Calculated properties

Q: What does HSE06 give for GaPdNb (P63/mmc, no. 194)?
A: The volume per atom is 15.6 Å³/atom.

Task: estimate the vdW-DF3-opt1 result for Ga2S2Te (I41md, no. 109).
Answer: volume per atom 25.2 Å³/atom

Q: What does PBEsol give for Bi2SSe2 (Pnnm, no. 58)?
A: The volume per atom is 29.6 Å³/atom.

Task: estimate the N12 result for Ca2Co2BSi (C2/m).
Answer: volume per atom 17.2 Å³/atom

Task: estimate the PET-OMAD-S (machine-learned potential) result for ordered YSc0.5Ga0.5N2 (R3m, no. 160).
Answer: volume per atom 12.2 Å³/atom

Q: What does r2SCAN give for Ga3BP3Sb (Amm2, no. 38)?
A: The volume per atom is 19.7 Å³/atom.

Q: What does Hartree-Fock give for Hf2FeLiO6 (R3, no. 146)?
A: The volume per atom is 11.7 Å³/atom.

Task: estimate the LDA result for scheelite zirconium orthogermanate (at 15 GPa).
Answer: volume per atom 9.6 Å³/atom
Experimentally, ZrGeO4 (I41/a) at ambient pressure has a volume of 10.41 Å³/atom (diffraction).

Task: estimate the r2SCAN result for La2Zn2I (P-6m2).
Answer: volume per atom 28.6 Å³/atom

Task: estimate the LDA result for Rb2N2F (C2/m).
Answer: volume per atom 19.6 Å³/atom

Task: estimate the PET-MAD-S 1.6 (machine-learned potential) result for ordered Mo0.25W0.75O3 (Pm, no. 6) ((001) plane strained biaxially by -0.8%).
Answer: volume per atom 13.9 Å³/atom

Task: estimate the optB88-vdW result for ordered Ba0.5Ca0.5Zn0.5Cd0.5 (F-43m, no. 216).
Answer: volume per atom 31.4 Å³/atom